Relaxed structures from a DFT study of interstitial Ru in Dy2O3 (Ia-3)

They can include metastable forms and reference structures, such as a clean host or a free molecule. Learned potentials proposed many of the starting structures, and made any amorphous part.

A periodic cell (Dy64O96Ru, charge -2), relaxed in r2SCAN:
161
Lattice="-10.5989 -10.5989 0 -10.5989 0 -10.5989 0 -10.5989 -10.5989" pbc="T T T"
O -12.181 -11.994 -20.232
O -14.867 -14.415 -19.827
O -17.263 -16.944 -19.683
Dy -13.588 -15.897 -18.554
Dy -12.798 -10.599 -18.548
Ru -9.777 -10.599 -18.547
Dy -15.872 -13.231 -18.203
Dy -10.604 -7.911 -18.224
O -17.249 -14.836 -17.39
O -14.523 -11.637 -17.391
O -14.834 -17.389 -17.266
O -16.913 -19.66 -17.232
O -11.728 -12.202 -17.23
O -9.317 -9.269 -17.093
O -19.652 -17.163 -16.904
O -14.397 -14.536 -16.946
O -12.181 -9.203 -16.863
Dy -15.865 -21.186 -15.867
Dy -13.232 -18.2 -15.895
Dy -15.883 -15.893 -15.901
Dy -18.529 -13.58 -15.904
Dy -13.262 -12.923 -15.88
Dy -10.604 -10.597 -15.883
Dy -7.952 -8.235 -15.824
O -14.365 -19.816 -14.835
O -17.345 -17.238 -14.814
O -12.085 -14.543 -14.846
O -9.091 -11.974 -14.793
O -14.416 -9.202 -14.828
O -11.632 -17.399 -14.533
O -16.921 -14.392 -14.535
O -14.875 -12.064 -14.521
O -11.628 -6.782 -14.508
O -14.503 -16.937 -14.403
O -9.227 -14.855 -14.412
O -19.804 -14.84 -14.396
O -11.99 -11.682 -14.358
O -6.642 -9.545 -14.372
O -9.511 -9.096 -14.411
Dy -15.872 -18.545 -13.578
Dy -10.591 -13.247 -13.583
Dy -13.581 -10.591 -13.26
Dy -18.191 -15.898 -13.248
Dy -12.886 -15.898 -13.248
Dy -8.28 -10.597 -13.224
Dy -2.982 -10.607 -13.236
Dy -12.904 -5.299 -13.248
Dy -10.592 -18.549 -12.913
Dy -15.872 -13.251 -12.918
Dy -5.309 -13.256 -12.917
Dy -10.591 -7.953 -12.887
O -11.99 -20.114 -12.137
O -9.227 -16.942 -12.084
O -14.503 -14.86 -12.094
O -20.111 -12.101 -12.085
O -17.241 -11.652 -12.124
O -6.662 -11.657 -12.079
O -11.966 -9.558 -12.083
O -9.205 -6.358 -12.1
O -11.632 -14.397 -11.964
O -14.838 -9.097 -11.971
O -4.276 -9.134 -11.975
O -6.322 -6.805 -11.961
O -11.628 -3.817 -11.988
O -9.555 -12.097 -11.949
O -17.346 -14.558 -11.681
O -14.365 -11.981 -11.661
O -3.817 -11.996 -11.668
O -12.085 -17.253 -11.65
O -6.805 -14.529 -11.643
O -9.099 -9.236 -11.591
O -12.105 -6.674 -11.64
Dy -18.552 -12.962 -10.672
Dy -15.884 -15.903 -10.595
Dy -10.585 -15.896 -10.595
Dy -13.232 -13.597 -10.6
Dy -7.944 -12.901 -10.593
Dy -15.865 -10.611 -10.629
Dy -10.594 -10.601 -10.592
Dy -5.268 -10.62 -10.58
Dy -13.24 -8.295 -10.599
Dy -2.664 -8.274 -10.616
Dy -7.931 -7.618 -10.592
Dy -10.588 -5.315 -10.6
Dy -13.249 -3.015 -10.61
Dy -7.979 -18.258 -10.549
O -9.101 -14.503 -9.553
O -17.258 -9.193 -9.625
O -6.781 -9.239 -9.554
O -14.4 -6.675 -9.559
O -3.798 -6.662 -9.55
O -9.054 -4.035 -9.592
O -12.093 -11.974 -9.549
O -9.318 -1.331 -9.403
O -16.914 -12.137 -9.263
O -1.13 -8.995 -9.267
O -9.543 -17.326 -9.212
O -14.834 -14.407 -9.23
O -6.345 -12.103 -9.217
O -11.636 -9.102 -9.225
O -9.546 -6.835 -9.229
O -11.964 -14.852 -9.096
O -9.222 -11.637 -9.092
O -14.496 -9.565 -9.102
O -3.924 -9.561 -9.104
O -6.649 -6.362 -9.105
O -11.987 -4.307 -9.137
Dy -10.592 -13.246 -8.292
Dy -5.273 -7.966 -8.293
Dy -15.87 -7.937 -8.3
Dy -10.604 -2.689 -8.273
Dy -8.275 -5.324 -7.955
Dy -8.275 -15.874 -7.942
Dy -17.946 -10.598 -7.948
Dy -12.892 -10.599 -7.948
Dy -7.596 -10.599 -7.948
Dy -2.989 -5.301 -7.941
Dy -10.592 -7.952 -7.605
Dy -5.271 -2.661 -7.597
O -14.496 -11.633 -6.794
O -9.222 -9.561 -6.805
O -11.964 -6.346 -6.801
O -1.388 -6.292 -6.76
O -6.664 -4.254 -6.812
O -9.546 -14.363 -6.668
O -11.636 -12.096 -6.672
O -6.345 -9.094 -6.68
O -4.268 -6.783 -6.67
O -9.543 -3.872 -6.685
O -6.781 -11.959 -6.343
O -12.093 -9.224 -6.347
O -9.101 -6.695 -6.344
O -3.802 -3.924 -6.338
O -6.659 -1.405 -6.272
Dy -10.588 -15.883 -5.297
Dy -13.241 -12.903 -5.298
Dy -10.594 -10.597 -5.305
Dy -5.268 -10.578 -5.317
Dy -7.943 -8.297 -5.303
Dy -2.65 -7.584 -5.287
Dy -10.585 -5.302 -5.301
Dy -5.318 -5.288 -5.293
Dy -7.979 -2.939 -5.348
O -9.099 -11.962 -4.306
O -6.806 -6.669 -4.254
O -1.506 -3.925 -4.258
O -9.555 -9.1 -3.948
O -6.37 -3.792 -3.94
O -4.239 -1.502 -3.926
O -11.966 -11.64 -3.814
O -6.662 -9.541 -3.818
O -3.949 -6.325 -3.786
Dy -10.591 -13.245 -3.01
Dy -5.309 -7.942 -2.979
Dy -8.281 -10.601 -2.672
Dy -7.619 -5.299 -2.649
O -3.949 -4.274 -1.513
O -6.37 -6.807 -1.357
O -9.091 -9.224 -1.105
Dy -10.603 -10.6 -0.013
Dy -5.318 -5.311 -0.005

A periodic cell (Dy64O96Ru, charge -1, atomic moments summing to 1 μB), relaxed in r2SCAN with forces of up to 0.10 eV/Å left:
161
Lattice="-10.5989 -10.5989 0 -10.5989 0 -10.5989 0 -10.5989 -10.5989" pbc="T T T"
O -12.121 -11.979 -20.177
O -14.859 -14.407 -19.828
O -17.264 -16.938 -19.691
Dy -13.594 -15.896 -18.549
Dy -12.888 -10.599 -18.548
Ru -9.934 -10.599 -18.548
Dy -15.886 -13.237 -18.208
Dy -10.608 -7.859 -18.24
O -17.258 -14.836 -17.391
O -14.54 -11.639 -17.389
O -16.927 -19.681 -17.251
O -14.846 -17.392 -17.27
O -11.739 -12.204 -17.234
O -9.276 -9.32 -17.172
O -19.673 -17.187 -16.92
O -14.408 -14.534 -16.943
O -12.121 -9.218 -16.919
Dy -15.879 -21.191 -15.875
Dy -13.245 -18.201 -15.899
Dy -15.893 -15.895 -15.901
Dy -18.538 -13.582 -15.896
Dy -13.273 -12.932 -15.876
Dy -10.601 -10.63 -15.842
Dy -7.947 -8.245 -15.843
O -14.382 -19.819 -14.843
O -17.367 -17.246 -14.827
O -12.092 -14.544 -14.845
O -9.092 -11.981 -14.804
O -14.403 -9.214 -14.846
O -11.644 -17.401 -14.531
O -16.93 -14.397 -14.53
O -14.877 -12.073 -14.516
O -9.532 -9.108 -14.454
O -11.633 -6.788 -14.52
O -14.516 -16.938 -14.404
O -9.226 -14.861 -14.405
O -19.817 -14.84 -14.394
O -11.985 -11.676 -14.365
O -6.656 -9.544 -14.384
Dy -15.884 -18.543 -13.584
Dy -10.595 -13.26 -13.581
Dy -13.589 -10.596 -13.255
Dy -18.202 -15.898 -13.249
Dy -12.902 -15.898 -13.249
Dy -8.28 -10.599 -13.228
Dy -2.99 -10.602 -13.243
Dy -12.908 -5.299 -13.249
Dy -10.595 -18.536 -12.916
Dy -15.884 -13.253 -12.913
Dy -5.3 -13.255 -12.91
Dy -10.597 -7.955 -12.898
O -11.985 -20.12 -12.132
O -9.226 -16.935 -12.092
O -14.516 -14.859 -12.094
O -17.255 -11.653 -12.114
O -6.664 -11.654 -12.088
O -11.97 -9.558 -12.089
O -9.218 -6.357 -12.103
O -11.644 -14.395 -11.966
O -20.131 -12.089 -12.043
O -9.555 -12.099 -11.956
O -14.846 -9.102 -11.976
O -4.278 -9.125 -11.981
O -6.331 -6.8 -11.967
O -11.633 -3.811 -11.977
O -12.092 -17.252 -11.653
O -17.367 -14.551 -11.67
O -14.382 -11.977 -11.655
O -3.804 -11.984 -11.651
O -6.798 -14.528 -11.641
O -9.103 -9.235 -11.614
O -12.102 -6.677 -11.647
Dy -18.546 -12.952 -10.654
Dy -7.963 -18.23 -10.574
Dy -10.594 -15.888 -10.604
Dy -13.245 -13.595 -10.598
Dy -7.947 -12.902 -10.595
Dy -15.879 -10.606 -10.623
Dy -10.6 -10.603 -10.595
Dy -5.286 -10.61 -10.59
Dy -13.248 -8.294 -10.604
Dy -2.674 -8.265 -10.622
Dy -7.939 -7.615 -10.601
Dy -10.592 -5.319 -10.605
Dy -5.294 -5.302 -10.597
Dy -13.243 -2.999 -10.601
O -9.105 -14.504 -9.554
O -12.099 -11.973 -9.551
O -17.306 -9.204 -9.602
O -6.793 -9.233 -9.556
O -14.401 -6.674 -9.555
O -3.809 -6.663 -9.554
O -9.074 -4.01 -9.577
O -1.14 -8.994 -9.263
O -9.275 -1.278 -9.325
O -9.54 -17.331 -9.226
O -14.846 -14.404 -9.227
O -16.927 -12.115 -9.246
O -6.347 -12.101 -9.222
O -11.646 -9.103 -9.228
O -9.549 -6.829 -9.23
O -11.97 -14.853 -9.099
O -9.227 -11.638 -9.096
O -14.512 -9.559 -9.106
O -3.941 -9.558 -9.108
O -6.659 -6.361 -9.106
O -11.985 -4.301 -9.129
Dy -10.599 -13.243 -8.291
Dy -5.287 -7.96 -8.29
Dy -15.882 -7.939 -8.3
Dy -10.608 -2.739 -8.258
Dy -8.277 -5.328 -7.953
Dy -8.277 -15.87 -7.946
Dy -18.016 -10.599 -7.949
Dy -12.905 -10.598 -7.949
Dy -7.603 -10.598 -7.949
Dy -2.996 -5.302 -7.948
Dy -10.599 -7.954 -7.607
Dy -5.283 -2.659 -7.598
O -14.512 -11.638 -6.792
O -9.227 -9.56 -6.803
O -11.97 -6.344 -6.8
O -1.386 -6.297 -6.769
O -6.666 -4.259 -6.806
O -9.549 -14.369 -6.668
O -11.646 -12.094 -6.67
O -6.347 -9.096 -6.676
O -4.26 -6.79 -6.669
O -9.54 -3.866 -6.672
O -6.793 -11.964 -6.343
O -12.099 -9.224 -6.348
O -9.105 -6.693 -6.344
O -3.802 -3.924 -6.344
O -6.707 -1.394 -6.297
Dy -10.591 -15.878 -5.294
Dy -13.248 -12.903 -5.295
Dy -10.6 -10.594 -5.304
Dy -5.286 -10.587 -5.308
Dy -7.946 -8.295 -5.303
Dy -2.644 -7.599 -5.298
Dy -10.594 -5.309 -5.294
Dy -5.306 -5.292 -5.294
Dy -7.962 -2.967 -5.325
O -9.103 -11.962 -4.285
O -6.798 -6.67 -4.257
O -1.503 -3.922 -4.252
O -9.555 -9.098 -3.943
O -6.354 -3.796 -3.933
O -4.247 -1.496 -3.923
O -11.97 -11.639 -3.809
O -6.664 -9.543 -3.811
O -3.934 -6.335 -3.799
Dy -10.598 -13.242 -3
Dy -5.301 -7.942 -2.988
Dy -8.281 -10.598 -2.671
Dy -7.607 -5.299 -2.65
O -3.934 -4.263 -1.502
O -6.354 -6.802 -1.366
O -9.092 -9.216 -1.095
Dy -10.601 -10.567 -0.056
Dy -5.306 -5.307 -0.006

A periodic cell (Dy64O96Ru, charge +1, atomic moments summing to 1 μB), relaxed in r2SCAN:
161
Lattice="-10.5989 -10.5989 0 -10.5989 0 -10.5989 0 -10.5989 -10.5989" pbc="T T T"
O -12.158 -12.014 -20.012
O -14.912 -14.484 -19.877
O -17.282 -16.957 -19.717
Dy -13.605 -16.036 -18.577
Ru -13.249 -13.248 -18.548
Dy -12.892 -10.46 -18.519
Dy -16.017 -13.273 -18.267
Dy -10.579 -7.925 -18.193
O -14.456 -11.765 -17.453
O -17.279 -14.879 -17.385
O -9.215 -9.54 -17.379
O -16.943 -19.701 -17.271
O -14.86 -17.407 -17.27
O -11.585 -12.013 -17.218
O -14.339 -14.483 -17.083
O -19.699 -17.262 -16.94
O -12.066 -9.175 -16.906
Dy -15.9 -21.194 -15.9
Dy -13.242 -18.22 -15.891
Dy -15.883 -15.887 -15.899
Dy -18.555 -13.593 -15.893
Dy -15.891 -10.618 -15.913
Dy -10.572 -10.555 -15.857
Dy -7.932 -8.272 -15.896
Dy -13.182 -12.899 -15.791
O -14.403 -19.818 -14.853
O -17.361 -17.239 -14.876
O -14.397 -9.242 -14.881
O -12.086 -14.538 -14.83
O -9.082 -11.955 -14.833
O -11.642 -17.404 -14.528
O -16.926 -14.395 -14.535
O -14.844 -12.096 -14.525
O -9.527 -9.06 -14.503
O -11.639 -6.784 -14.513
O -14.513 -16.928 -14.415
O -19.82 -14.85 -14.403
O -9.229 -14.86 -14.4
O -11.946 -11.639 -14.361
O -6.662 -9.532 -14.399
Dy -15.892 -18.533 -13.592
Dy -10.569 -13.25 -13.567
Dy -18.2 -15.887 -13.25
Dy -2.999 -10.592 -13.263
Dy -12.905 -5.309 -13.258
Dy -12.899 -15.905 -13.233
Dy -13.592 -10.589 -13.239
Dy -8.279 -10.573 -13.235
Dy -10.605 -18.562 -12.905
Dy -15.895 -13.246 -12.902
Dy -5.329 -13.247 -12.93
Dy -10.594 -7.926 -12.887
O -11.984 -20.168 -12.082
O -9.236 -16.965 -12.098
O -14.523 -14.853 -12.098
O -17.277 -11.647 -12.094
O -6.669 -11.637 -12.096
O -11.967 -9.541 -12.103
O -9.241 -6.294 -12.064
O -11.633 -14.405 -11.965
O -20.17 -12.102 -11.962
O -9.55 -12.079 -11.969
O -14.858 -9.114 -11.984
O -4.256 -9.093 -11.969
O -6.354 -6.787 -11.978
O -11.653 -3.802 -11.972
O -6.816 -14.541 -11.663
O -3.812 -11.959 -11.667
O -12.094 -17.277 -11.644
O -17.395 -14.52 -11.649
O -14.401 -11.971 -11.647
O -9.107 -9.205 -11.631
O -12.1 -6.655 -11.616
Dy -13.315 -2.999 -10.705
Dy -7.966 -18.225 -10.601
Dy -15.896 -15.889 -10.599
Dy -10.597 -15.901 -10.597
Dy -13.243 -13.589 -10.598
Dy -18.541 -12.903 -10.604
Dy -7.963 -12.911 -10.615
Dy -15.899 -10.609 -10.598
Dy -10.601 -10.594 -10.597
Dy -5.3 -10.588 -10.6
Dy -0.016 -10.61 -10.598
Dy -13.251 -8.314 -10.609
Dy -2.657 -8.276 -10.606
Dy -7.954 -7.588 -10.595
Dy -10.606 -5.28 -10.583
O -9.101 -14.527 -9.555
O -12.095 -11.969 -9.556
O -17.397 -9.235 -9.557
O -6.796 -9.216 -9.558
O -14.431 -6.723 -9.591
O -3.806 -6.662 -9.559
O -9.103 -3.922 -9.534
O -6.373 -12.084 -9.252
O -9.555 -17.395 -9.226
O -14.852 -14.396 -9.228
O -16.948 -12.099 -9.225
O -11.648 -9.103 -9.225
O -1.038 -9.09 -9.227
O -9.569 -6.779 -9.219
O -11.969 -14.854 -9.105
O -9.232 -11.643 -9.109
O -14.53 -9.57 -9.106
O -3.93 -9.528 -9.09
O -6.674 -6.335 -9.104
O -9.218 -1.019 -9.111
O -12.041 -4.133 -9.044
Dy -10.599 -13.248 -8.293
Dy -15.918 -7.973 -8.304
Dy -5.306 -7.932 -8.291
Dy -10.481 -2.625 -8.23
Dy -8.296 -15.905 -7.957
Dy -7.619 -10.588 -7.964
Dy -2.99 -5.293 -7.95
Dy -18.202 -10.592 -7.941
Dy -12.909 -10.605 -7.948
Dy -8.279 -5.31 -7.934
Dy -10.593 -7.966 -7.607
Dy -5.299 -2.65 -7.605
O -14.528 -11.643 -6.793
O -9.224 -9.563 -6.794
O -11.968 -6.37 -6.808
O -1.368 -6.328 -6.792
O -6.666 -4.255 -6.789
O -9.549 -14.398 -6.673
O -11.645 -12.101 -6.67
O -6.329 -9.119 -6.679
O -4.25 -6.795 -6.673
O -9.525 -3.814 -6.646
O -6.795 -11.976 -6.364
O -12.092 -9.236 -6.339
O -9.102 -6.682 -6.339
O -3.803 -3.929 -6.342
O -6.797 -1.371 -6.342
Dy -10.598 -15.888 -5.3
Dy -13.254 -12.908 -5.3
Dy -10.601 -10.607 -5.299
Dy -7.944 -8.31 -5.303
Dy -2.647 -7.584 -5.289
Dy -10.598 -5.31 -5.298
Dy -5.298 -5.304 -5.301
Dy -7.935 -2.987 -5.283
O -6.792 -6.693 -4.267
O -1.497 -3.926 -4.251
O -9.102 -11.977 -4.249
O -9.544 -9.111 -3.92
O -6.348 -3.819 -3.929
O -4.265 -1.493 -3.933
O -11.974 -11.644 -3.8
O -6.657 -9.604 -3.834
O -3.931 -6.357 -3.794
Dy -10.602 -13.251 -2.996
Dy -5.304 -7.972 -3.01
Dy -7.619 -5.325 -2.663
Dy -8.297 -10.61 -2.648
O -3.952 -4.259 -1.537
O -6.371 -6.838 -1.395
O -9.136 -9.258 -1.022
Dy -5.326 -5.343 -0.041

A periodic cell (Dy64O96Ru, charge +3, atomic moments summing to 0.9 μB), relaxed in r2SCAN:
161
Lattice="-10.5989 -10.5989 0 -10.5989 0 -10.5989 0 -10.5989 -10.5989" pbc="T T T"
O -12.256 -12.028 -19.957
O -14.658 -14.242 -19.768
O -17.259 -16.91 -19.714
Dy -13.56 -16.097 -18.562
Ru -13.249 -13.248 -18.548
Dy -12.938 -10.399 -18.533
Dy -16.098 -13.262 -18.237
Dy -10.575 -7.934 -18.193
O -14.469 -11.839 -17.554
O -17.272 -14.893 -17.375
O -9.239 -9.587 -17.382
O -16.955 -19.69 -17.278
O -14.838 -17.4 -17.271
O -11.84 -12.255 -17.328
O -14.242 -14.468 -17.139
O -19.707 -17.282 -16.939
O -12.076 -9.225 -16.903
Dy -13.232 -18.232 -15.874
Dy -15.916 -15.941 -15.878
Dy -18.564 -13.603 -15.874
Dy -10.579 -10.581 -15.855
Dy -7.949 -8.296 -15.904
Dy -13.263 -12.937 -15.699
O -14.413 -19.818 -14.858
O -17.376 -17.258 -14.884
O -9.112 -11.971 -14.858
O -14.415 -9.238 -14.886
O -12.108 -14.548 -14.821
O -11.636 -17.4 -14.526
O -16.91 -14.414 -14.537
O -14.894 -12.075 -14.524
O -9.585 -9.121 -14.539
O -11.64 -6.79 -14.514
O -14.526 -16.938 -14.412
O -19.814 -14.858 -14.407
O -9.227 -14.861 -14.396
O -11.971 -11.659 -14.396
O -6.685 -9.538 -14.408
Dy -15.905 -18.552 -13.589
Dy -10.575 -13.266 -13.565
Dy -2.988 -10.578 -13.278
Dy -12.894 -5.323 -13.264
Dy -18.201 -15.892 -13.248
Dy -12.91 -15.919 -13.219
Dy -13.603 -10.575 -13.233
Dy -8.29 -10.592 -13.244
Dy -10.593 -18.544 -12.908
Dy -15.908 -13.247 -12.889
Dy -5.324 -13.231 -12.932
Dy -10.605 -7.949 -12.902
O -11.972 -20.158 -12.085
O -9.213 -16.958 -12.089
O -14.528 -14.849 -12.101
O -17.282 -11.639 -12.09
O -6.672 -11.636 -12.101
O -11.979 -9.542 -12.106
O -9.239 -6.314 -12.077
O -11.638 -14.414 -11.963
O -20.186 -12.082 -11.959
O -9.559 -12.084 -11.979
O -14.858 -9.108 -11.982
O -4.262 -9.097 -11.971
O -6.36 -6.79 -11.985
O -11.604 -3.822 -11.972
O -17.406 -14.518 -11.655
O -14.404 -11.967 -11.654
O -3.79 -11.949 -11.676
O -9.108 -9.213 -11.659
O -12.084 -17.278 -11.639
O -6.786 -14.526 -11.639
O -12.083 -6.66 -11.611
Dy -13.234 -2.961 -10.798
Dy -10.581 -21.155 -10.618
Dy -7.95 -18.201 -10.593
Dy -15.897 -15.889 -10.601
Dy -10.597 -15.896 -10.59
Dy -13.246 -13.586 -10.593
Dy -18.533 -12.894 -10.623
Dy -7.979 -12.91 -10.619
Dy -15.894 -10.603 -10.594
Dy -10.608 -10.596 -10.597
Dy -5.313 -10.585 -10.612
Dy -13.25 -8.308 -10.609
Dy -2.667 -8.265 -10.623
Dy -7.945 -7.609 -10.605
Dy -10.556 -5.319 -10.617
O -12.096 -11.966 -9.555
O -17.39 -9.215 -9.558
O -6.802 -9.227 -9.561
O -14.422 -6.673 -9.594
O -3.815 -6.663 -9.56
O -9.097 -14.528 -9.55
O -9.097 -3.927 -9.538
O -9.542 -17.405 -9.219
O -14.855 -14.401 -9.232
O -16.954 -12.093 -9.231
O -6.376 -12.108 -9.249
O -11.648 -9.097 -9.228
O -1.061 -9.097 -9.226
O -9.559 -6.786 -9.227
O -11.966 -14.855 -9.101
O -9.235 -11.638 -9.115
O -14.531 -9.543 -9.104
O -3.95 -9.522 -9.089
O -6.68 -6.339 -9.113
O -9.226 -1.005 -9.122
O -12.029 -4.059 -8.943
Dy -10.604 -13.245 -8.287
Dy -15.923 -7.964 -8.304
Dy -5.321 -7.92 -8.288
Dy -10.4 -2.636 -8.26
Dy -18.189 -10.589 -7.95
Dy -7.633 -10.574 -7.966
Dy -2.988 -5.294 -7.952
Dy -8.308 -15.908 -7.948
Dy -12.911 -10.604 -7.946
Dy -8.265 -5.324 -7.932
Dy -10.578 -7.978 -7.611
Dy -5.295 -2.653 -7.611
O -14.532 -11.642 -6.797
O -9.219 -9.559 -6.785
O -11.949 -6.376 -6.809
O -1.368 -6.355 -6.794
O -6.664 -4.26 -6.783
O -9.544 -14.404 -6.667
O -11.642 -12.096 -6.666
O -6.34 -9.112 -6.671
O -4.251 -6.801 -6.67
O -9.523 -3.79 -6.649
O -6.802 -11.971 -6.36
O -12.083 -9.234 -6.338
O -9.097 -6.671 -6.337
O -3.802 -3.932 -6.343
O -6.802 -1.37 -6.348
Dy -10.604 -15.894 -5.304
Dy -13.252 -12.911 -5.305
Dy -15.901 -10.6 -5.308
Dy -10.601 -10.607 -5.297
Dy -5.343 -10.579 -5.281
Dy -7.954 -8.289 -5.293
Dy -2.649 -7.59 -5.289
Dy -10.585 -5.313 -5.285
Dy -5.291 -5.302 -5.301
Dy -7.92 -2.988 -5.279
O -9.092 -11.978 -4.243
O -6.791 -6.685 -4.239
O -1.495 -3.931 -4.244
O -9.539 -9.108 -3.913
O -6.339 -3.814 -3.919
O -4.261 -1.484 -3.935
O -11.969 -11.647 -3.797
O -6.659 -9.584 -3.821
O -3.92 -6.356 -3.792
Dy -10.589 -13.25 -3.009
Dy -5.294 -7.949 -2.997
Dy -8.297 -10.605 -2.65
Dy -7.609 -5.305 -2.654
O -3.927 -4.239 -1.502
O -6.314 -6.777 -1.359
O -9.121 -9.239 -1.014
Dy -5.319 -5.317 -0.043

A periodic cell (Dy64O96Ru, charge +5, atomic moments summing to 2.8 μB), relaxed in r2SCAN:
161
Lattice="-10.5989 -10.5989 0 -10.5989 0 -10.5989 0 -10.5989 -10.5989" pbc="T T T"
O -12.402 -12.058 -19.89
O -17.254 -16.899 -19.727
O -14.591 -14.095 -19.739
Ru -13.249 -13.248 -18.548
Dy -12.958 -10.304 -18.534
Dy -16.193 -13.262 -18.257
Dy -10.562 -7.928 -18.183
O -14.44 -11.906 -17.703
O -17.254 -14.918 -17.376
O -11.907 -12.402 -17.357
O -9.244 -9.598 -17.369
O -16.949 -19.681 -17.283
O -14.831 -17.385 -17.273
O -14.096 -14.439 -17.206
O -19.702 -17.289 -16.938
O -12.077 -9.243 -16.878
Dy -13.226 -18.245 -15.862
Dy -18.57 -13.613 -15.861
Dy -7.939 -8.303 -15.901
Dy -15.951 -15.988 -15.844
Dy -10.545 -10.545 -15.808
Dy -13.263 -12.958 -15.604
O -14.41 -19.818 -14.856
O -17.381 -17.27 -14.872
O -14.428 -9.243 -14.898
O -12.118 -14.555 -14.803
O -9.11 -11.968 -14.85
O -11.64 -17.389 -14.534
O -16.899 -14.428 -14.543
O -14.918 -12.077 -14.543
O -9.572 -9.116 -14.526
O -11.639 -6.795 -14.507
O -14.529 -16.947 -14.409
O -19.807 -14.858 -14.402
O -9.235 -14.858 -14.407
O -11.974 -11.666 -14.412
O -6.68 -9.543 -14.403
Dy -15.901 -18.566 -13.574
Dy -10.563 -13.271 -13.552
Dy -2.977 -10.576 -13.294
Dy -12.884 -5.337 -13.27
Dy -18.194 -15.896 -13.239
Dy -12.922 -15.921 -13.203
Dy -13.613 -10.562 -13.227
Dy -8.275 -10.596 -13.23
Dy -10.596 -18.53 -12.923
Dy -15.916 -13.252 -12.885
Dy -5.335 -13.226 -12.946
Dy -10.602 -7.959 -12.895
O -11.969 -20.149 -12.088
O -9.219 -16.955 -12.094
O -14.535 -14.844 -12.1
O -17.289 -11.639 -12.095
O -6.664 -11.639 -12.09
O -11.984 -9.548 -12.116
O -9.227 -6.327 -12.082
O -11.638 -14.414 -11.96
O -20.198 -12.069 -11.954
O -9.557 -12.088 -11.979
O -14.858 -9.103 -11.99
O -4.259 -9.108 -11.963
O -6.356 -6.795 -11.979
O -11.579 -3.821 -11.954
O -14.41 -11.962 -11.665
O -3.78 -11.942 -11.694
O -9.103 -9.219 -11.655
O -12.088 -17.278 -11.641
O -17.415 -14.514 -11.65
O -6.789 -14.529 -11.647
O -12.069 -6.655 -11.6
Dy -13.235 -2.94 -10.893
Dy -10.509 -5.354 -10.652
Dy -7.96 -18.195 -10.596
Dy -15.895 -15.889 -10.596
Dy -10.602 -15.894 -10.589
Dy -13.244 -13.58 -10.592
Dy -18.527 -12.884 -10.636
Dy -7.995 -12.921 -10.621
Dy -15.899 -10.598 -10.599
Dy -10.609 -10.602 -10.595
Dy -5.313 -10.585 -10.612
Dy -13.245 -8.313 -10.617
Dy -2.672 -8.252 -10.635
Dy -7.931 -7.623 -10.602
O -12.098 -11.964 -9.553
O -17.395 -9.208 -9.559
O -6.791 -9.234 -9.558
O -14.42 -6.655 -9.619
O -3.815 -6.66 -9.56
O -9.098 -14.534 -9.544
O -9.113 -3.924 -9.532
O -6.395 -12.118 -9.256
O -9.548 -17.415 -9.214
O -14.852 -14.399 -9.234
O -16.965 -12.087 -9.236
O -11.653 -9.098 -9.235
O -1.067 -9.112 -9.224
O -9.55 -6.789 -9.23
O -11.963 -14.852 -9.099
O -9.238 -11.638 -9.115
O -14.535 -9.532 -9.11
O -3.957 -9.503 -9.079
O -6.679 -6.341 -9.11
O -9.244 -0.98 -9.121
O -12.058 -3.992 -8.794
Dy -10.605 -13.244 -8.28
Dy -15.936 -7.971 -8.314
Dy -5.322 -7.903 -8.276
Dy -10.304 -2.636 -8.24
Dy -8.313 -15.916 -7.952
Dy -7.647 -10.563 -7.971
Dy -13.539 -5.594 -7.963
Dy -2.981 -5.293 -7.954
Dy -18.184 -10.581 -7.946
Dy -12.917 -10.605 -7.945
Dy -8.252 -5.335 -7.927
Dy -10.576 -7.995 -7.622
Dy -5.293 -2.654 -7.618
O -14.534 -11.645 -6.799
O -9.219 -9.557 -6.788
O -11.942 -6.395 -6.819
O -1.363 -6.366 -6.788
O -6.66 -4.26 -6.783
O -9.532 -14.41 -6.662
O -11.645 -12.098 -6.664
O -6.348 -9.11 -6.668
O -4.245 -6.8 -6.663
O -9.503 -3.78 -6.642
O -6.786 -11.974 -6.366
O -6.801 -1.364 -6.354
O -12.083 -9.238 -6.339
O -9.107 -6.664 -6.34
O -3.8 -3.935 -6.345
Dy -13.253 -12.917 -5.306
Dy -15.895 -10.603 -5.309
Dy -10.603 -10.608 -5.302
Dy -7.968 -8.275 -5.296
Dy -2.653 -7.585 -5.282
Dy -10.585 -5.313 -5.286
Dy -5.29 -5.296 -5.303
Dy 0.001 -5.3 -5.299
Dy -7.904 -2.977 -5.277
Dy -5.39 -10.544 -5.246
O -9.082 -11.983 -4.248
O -6.795 -6.679 -4.243
O -1.488 -3.936 -4.233
O -9.543 -9.103 -3.919
O -6.341 -3.811 -3.919
O -4.261 -1.484 -3.939
O -11.963 -11.653 -3.798
O -6.672 -9.572 -3.816
O -3.915 -6.351 -3.783
Dy -10.582 -13.245 -3.014
Dy -5.297 -7.939 -3.003
Dy -8.303 -10.601 -2.66
Dy -7.624 -5.302 -2.668
O -3.925 -4.233 -1.486
O -6.326 -6.782 -1.372
O -9.117 -9.227 -1.026
Dy -10.546 -10.509 -0.054
Dy -5.354 -5.353 -0.09
